DFT (PBEsol) run on monoclinic TaVMoO₈ (Cm, No. 8), at 7.5 gigapascals finished: hole conductivity effective mass (directional harmonic mean) = 2.102 m_0
DFT (PBEsol) run on wurtzite LiF, (0001) in-plane biaxial strain of +2%, no out-of-plane cell relaxation finished: lowest zone-center optical phonon frequency (negative if imaginary) = 153.5 cm⁻¹, ε_∞ (isotropic average) = 1.890, zero-frequency electronic refractive index (directional average) = 1.375, optical anisotropy Δn (n_e − n_o) = 0.005 [measured: unstrained LiF (Fm-3m): electronic permittivity = 1.9 (from n squared); unstrained LiF (NaCl type, Fm-3m): refractive index = 1.3915]
DFT (PBEsol) run on orthorhombic ordered Ge₀.₅Si₀.₅O₂ (Cmmm, No. 65), under biaxial strain of -1.5% in the (001) plane finished: cell length a = 5.971 angstrom, cell length b = 6.037 angstrom, lattice parameter c = 2.810 angstrom, mass density = 5.399 g/cm³, mean NN distance = 1.795 angstrom, shortest Ge–neighbor distance in the first coordination shell = 1.860 angstrom
PET-MAD-S 1.6+D3(BJ) (machine-learned potential) run on orthorhombic SiS₂ finished: atomic volume = 24.6 Å^3/atom [measured: volume = 24.65 Å³/atom (diffraction)]
DFT (PBEsol) run on tetragonal BiScO₃ (P4mm, No. 99) finished: atomic volume = 14.2 Å^3/atom [measured: BiScO3 (C2): volume = 13.73 Å³/atom (diffraction)]
DFT (LDA) run on rhombohedral BaAl₂ZrO₆ (R32, No. 155) finished: hole conductivity effective mass (directional harmonic mean) = 1.045 m_0
HSE06@PBE run on monoclinic SnSi₅C₆ (C2, No. 5), under biaxial strain of +0.8% in the (100) plane finished: calculated band-gap energy = 2.32 eV
DFT (r2SCAN) run on AlNbO4 (P-4m2) (remark: doubtful) finished: CBM effective mass = 0.75 m_0
DFT (PBE) run on monoclinic KFeTe₂ (C2/c, No. 15) finished: cell length a = 7.800 angstrom, cell length b = 12.70 angstrom, lattice parameter c = 5.933 angstrom, mass density = 4.299 g/cm³, mean NN distance = 2.810 angstrom, lattice angle β of the conventional cell = 113.0 deg
PET-MAD-S 1.6 (machine-learned potential) run on orthorhombic ordered In₀.₅Al₀.₅As₀.₅Sb₀.₅ (Pmm2, No. 25), under biaxial strain of +1.2% in the (001) plane (remark: without LO-TO splitting) finished: highest phonon wavenumber at q = 0 (without LO–TO splitting) = 321 cm⁻¹
DFT (PBE) run on hexagonal Hf₂Cr₃Si (P6₃/mmc, No. 194) finished: magnetic moment per atom = 0.00 μB/atom
r2SCAN+rVV10 run on trigonal InGa₃Al₂As₆ (P3m1, No. 156), under biaxial strain of -0.5% in the (112̄0) plane finished: hole conductivity effective mass (directional harmonic mean) = 0.223 m_0